crystal, space group, lab value, method, result
Pt, Fm-3m, "shear modulus = 60.9 GPa (fcc, 298 K, annealed), Young's modulus = 168 GPa (293 K), C11 = 358 GPa (extrapolated to 0 K), C12 = 250.7 GPa (cubic, single crystal), C44 = 76.5 GPa (fcc), Poisson's ratio = 0.39", PBE, modulus of rigidity (Hill average) 54.24 GPa; Young's modulus (Voigt–Reuss–Hill average) 151.7 GPa; C11 307.8 GPa; C12 220.6 GPa; C44 62.75 GPa; Hill-averaged Poisson ratio 0.399
NiPdGe2, Pmn21, -, PET-OMat-S (machine-learned potential), modulus of rigidity (Hill average) 43.08 GPa; Young's modulus (Voigt–Reuss–Hill average) 115.7 GPa; Hill-averaged Poisson ratio 0.342; isotropic aggregate V_P 4.606 km s⁻¹; shear sound speed (polycrystalline) 2.256 km s⁻¹; θ_D from the mean sound velocity 304.4 K
VCuLi2S4, P-42m, -, PET-OMAD-S (machine-learned potential), modulus of rigidity (Hill average) 7.34 GPa; Young's modulus (Voigt–Reuss–Hill average) 19.31 GPa; frequency of the highest optical mode at Γ in the computed cell 494.3 1/cm; Hill-averaged Poisson ratio 0.316; isotropic aggregate V_P 3.435 km s⁻¹; shear sound speed (polycrystalline) 1.780 km s⁻¹
ZnHg2MgTe4, I-4, -, PET-OMat-S (machine-learned potential), modulus of rigidity (Hill average) 15.01 GPa; Young's modulus (Voigt–Reuss–Hill average) 39.48 GPa; C11 46.80 GPa; C12 29.52 GPa; C13 29.68 GPa; C33 48.44 GPa
Bi2CdO6, Pmn21, -, PBEsol, modulus of rigidity (Hill average) 51.59 GPa; Young's modulus (Voigt–Reuss–Hill average) 130.9 GPa; frequency of the highest optical mode at Γ in the computed cell 616.4 1/cm; Hill-averaged Poisson ratio 0.269; isotropic aggregate V_P 4.482 km s⁻¹; shear sound speed (polycrystalline) 2.520 km s⁻¹
Si3Ge3N8, R-3m, -, PET-MAD-S 1.6 (machine-learned potential), modulus of rigidity (Hill average) 215.8 GPa; Young's modulus (Voigt–Reuss–Hill average) 515.1 GPa; frequency of the highest optical mode at Γ in the computed cell 913.1 1/cm; enthalpy of mixing ΔH_mix from the Fd-3m end members Ge3N4 and Si3N4 62.36 meV per atom
ordered CdSe0.75S0.25, P-43m, -, PBE, modulus of rigidity (Hill average) 14.79 GPa; Young's modulus (Voigt–Reuss–Hill average) 40.33 GPa; enthalpy of mixing ΔH_mix from the F-43m end members CdSe and CdS 4.007 meV per atom; Hill-averaged Poisson ratio 0.363; isotropic aggregate V_P 3.657 km s⁻¹; shear sound speed (polycrystalline) 1.695 km s⁻¹
NbTaAsP, Pc, -, PET-OMat-S (machine-learned potential), modulus of rigidity (Hill average) 98.61 GPa; Young's modulus (Voigt–Reuss–Hill average) 250.4 GPa; Hill-averaged Poisson ratio 0.270